Lattice constant a: theory against experiment

Ni20Zn3B6 (Fm-3m)
- calculated, DFT-PBE: 10.48 Å
- expt.: 10.555 Å (diffraction)

BCl3 (P63/m)
- calculated, DFT-r2SCAN: 8.815 Å
- calculated, HSE06+D3: 6.255 Å
- expt.: 6.14 Å (BCl3 type, 90 K)
- expt.: 6.08 Å (BCl3 type, 108 K)

Ba3NiTa2O9 (P-3m1)
- calculated, DFT-PBEsol: 5.715 Å
- calculated, DFT (LDA): 5.657 Å
- calculated, DFT-HSE06: 5.754 Å
- calculated, DFT-r2SCAN: 5.757 Å
- calculated, PBE0: 5.754 Å
- expt.: 5.755 Å (1:2 ordered hexagonal perovskite)
- expt.: 5.755 Å (diffraction)

SbTe (P-3m1)
- calculated, r2SCAN+rVV10: 4.305 Å
- calculated, r2SCAN+D3(BJ): 4.297 Å
- calculated, rVV10: 4.407 Å
- calculated, PBE+D3(BJ): 4.295 Å
- calculated, DFT-PBEsol: 4.296 Å
- expt.: 4.26 Å (BiSe type)